| formula | space group | case | functional | remark | result | experiment |
|---|---|---|---|---|---|---|
| HfSiO4 | P63mc | - | GGA-PBEsol | - | softest optical mode frequency at q = 0 (negative if unstable) 15.50 cm-1 | - |
| tetragonal CuPt2Y | P4/mmm | fixed YPt2Pd cell | GGA-PBEsol | - | softest optical mode frequency at q = 0 (negative if unstable) 67.84 cm-1; ρph(300 K) in the ab plane 10.56 uOhm cm; c-axis resistivity due to electron-phonon scattering at room temperature 8.112 uOhm cm; λ 0.130; electron mean free path at room temperature 28.67 nm | - |
| cubic distrontium germanide | Fm-3m | - | r2SCAN meta-GGA | - | volume per atom 37.3 A^3/atom | Sr2Ge (Pnma): volume 33.67 Å³/atom (diffraction) |
| tetragonal BaSe2S | P-421m | -3% [100] uniaxial strain, lateral dimensions fixed | r2SCAN meta-GGA | without LO-TO splitting | highest-frequency Γ mode without LO–TO splitting 370 cm-1 | - |
| tetragonal AlNb2Sc | P4/mmm | - | HISS | - | softest optical mode frequency at q = 0 (negative if unstable) 175.2 cm-1 | - |
| monoclinic SnPd2AgMg2 | C2/m | - | GGA-PBEsol | - | mean Ag–neighbor distance (8 nearest neighbors) 2.802 Å | - |
| Zn2SSe | R3m | +2% biaxial strain in the (0001) plane | r2SCAN-L | - | E_strain 6.688 meV/atom; average in-plane stress (tensile positive) 2.550 GPa | - |
| ZrS | P-62m | - | OFR2 | - | volume per atom 19.5 A^3/atom | ZrS (P4/nmm): volume 19.88 Å³/atom (diffraction) |